{"compound": "ZnGeN2", "space_group": "P21/c", "method": "PET-MAD-S 1.6+D3(BJ) (machine-learned potential)", "energy relative to the R3m phase [meV/atom]": -99.81}
{"compound": "ScGe2SbTe5", "space_group": "P3m1", "system": "-2.4% biaxial strain in the (0001) plane, other dimensions held", "method": "rVV10", "computed band gap [eV]": 0.34}
{"compound": "CoAl", "space_group": "C2/m", "system": "no spin", "method": "DFT-r2SCAN", "mean density of states in a window of roughly ±0.2 eV centred on E_F [states/eV per atom]": 0.714}
{"compound": "MgZn5O6", "space_group": "P3m1", "system": "-3% uniaxial strain along [1-100]", "method": "DFT-PBEsol", "directional harmonic mean hole mass ⟨1/m_h*⟩⁻¹ [m_0]": 0.580, "strain energy [meV/atom]": 3.991, "σ (uniaxial, tension positive) [GPa]": -3.350}
{"compound": "Ga4PAs3", "space_group": "Pc", "method": "PW91", "average volume per atom [Å³/atom]": 23.2}
{"compound": "YSc2N3", "space_group": "C2/m", "system": "+1.5% uniaxial strain along [010]", "method": "PET-OMat-S (machine-learned potential)", "average volume per atom [Å³/atom]": 12.7}
{"compound": "ScInSe3", "space_group": "Cm", "method": "DFT-PBE", "electron effective mass m* [m_0]": 0.16}
{"compound": "thorium dodecaboride", "space_group": "Fm-3m", "method": "DFT-r2SCAN", "cell length a [Å]": 7.598, "mass per unit volume [g/cm³]": 5.477, "average nearest-neighbor distance [Å]": 1.831, "min. B–1NN distance [Å]": 1.748, "longest B bond length in the first coordination shell [Å]": 1.812, "experiment": "a = 7.612 Å (UB12 type, powder, prepared at 65 kbar, X-ray diffraction)"}
{"compound": "SiSH2", "space_group": "P4/mmm", "method": "SCAN", "mean density of states in a window of roughly ±0.2 eV centred on E_F [states/eV per atom]": 0.176, "mean Fermi speed [10⁵ m/s]": 4.227}
{"compound": "NaHZnP2O7", "space_group": "P-1", "method": "HSE06@PBE", "computed band gap [eV]": 6.45}
{"compound": "NbTaLi2O6", "space_group": "R3", "system": "at 4 GPa", "method": "DFT-PBEsol", "min. optical phonon freq. at Γ (imag. as negative) [cm^-1]": 151.3, "average ε_∞": 5.423, "mean long-wavelength refractive index": 2.329, "birefringence (n_e − n_o)": 0.010}
{"compound": "2H-tungsten diselenide", "method": "GFN1-xTB (tight binding)", "computed band gap [eV]": 1.35, "experiment": "band gap 1.2 eV (n-type)"}
{"compound": "ZnCdSe2", "space_group": "Cm", "system": "-2.4% biaxial strain in the (001) plane", "method": "Stillinger-Weber (force field)", "strain energy [meV/atom]": 10.51, "mean in-plane stress (negative in compression) [GPa]": -2.796}
{"compound": "SnSi4C2Ge3", "space_group": "Cm", "system": "+1% uniaxial strain along [001]", "method": "DFT-PBEsol", "cell length a [Å]": 12.13, "b lattice parameter [Å]": 3.648, "c [Å]": 8.962, "mass per unit volume [g/cm³]": 4.533, "average nearest-neighbor distance [Å]": 2.070, "min. Si–1NN distance [Å]": 1.886}
{"compound": "ZrMoS4", "space_group": "Cmmm", "system": "at 3 GPa", "method": "TPSS", "mean density of states in a window of roughly ±0.2 eV centred on E_F [states/eV per atom]": 0.741}
{"compound": "AgCo2", "space_group": "P-3m1", "method": "DFT-PBE", "mass per unit volume [g/cm³]": 9.379, "average nearest-neighbor distance [Å]": 2.487, "cell length a [Å]": 2.658, "c [Å]": 6.534, "⟨d_NN⟩ (Ag site, 12-fold coordination) [Å]": 2.729}
{"compound": "AuCo3", "space_group": "Pm-3m", "system": "+3% uniaxial strain along [111]", "method": "PET-OMat-S (machine-learned potential)", "average volume per atom [Å³/atom]": 12.9}
{"compound": "MgNaBO3", "space_group": "C2/c", "method": "DFT-PBE", "cell length a [Å]": 5.057, "b lattice parameter [Å]": 8.878, "c [Å]": 5.580, "mass per unit volume [g/cm³]": 2.850, "average nearest-neighbor distance [Å]": 1.696, "conventional unit cell angle β [deg]": 99.31, "experiment": "a = 5.013, b = 8.801, c = 5.528 Å (295 K, powder X-ray diffraction, on the paper's own axes)"}
{"compound": "NbIr2BiS8", "space_group": "Pmn2_1", "system": "+2% biaxial strain in the (001) plane", "method": "r2SCAN+D3(BJ)", "average volume per atom [Å³/atom]": 21.0}
{"compound": "AgLiF2", "space_group": "R-3m", "method": "RPBE", "computed band gap [eV]": 1.99}
{"compound": "Pd4Ni3", "space_group": "R-3m", "method": "WC", "mean density of states in a window of roughly ±0.2 eV centred on E_F [states/eV per atom]": 1.613, "spin polarization around the Fermi energy [%]": -70.81, "largest local spin magnetic moment μ_spin [μB]": 0.892}
{"compound": "FeSr2H6", "space_group": "Fm-3m", "method": "DFT-PBE", "remark": "without LO-TO splitting", "maximum zone-center phonon frequency (no LO-TO splitting) [cm^-1]": 1643}
{"compound": "GeSi3O8", "space_group": "P2/m", "system": "-1% biaxial strain in the (001) plane", "method": "PET-OMat-S (machine-learned potential)", "strain energy [meV/atom]": 2.836, "mean in-plane stress (negative in compression) [GPa]": -5.509}
{"compound": "Pt3HfSi4", "space_group": "Pm", "system": "+1.6% uniaxial strain along [100]", "method": "DFT-PBE", "mean density of states in a window of roughly ±0.2 eV centred on E_F [states/eV per atom]": 0.506, "strain energy [meV/atom]": 1.604, "σ (uniaxial, tension positive) [GPa]": 1.984}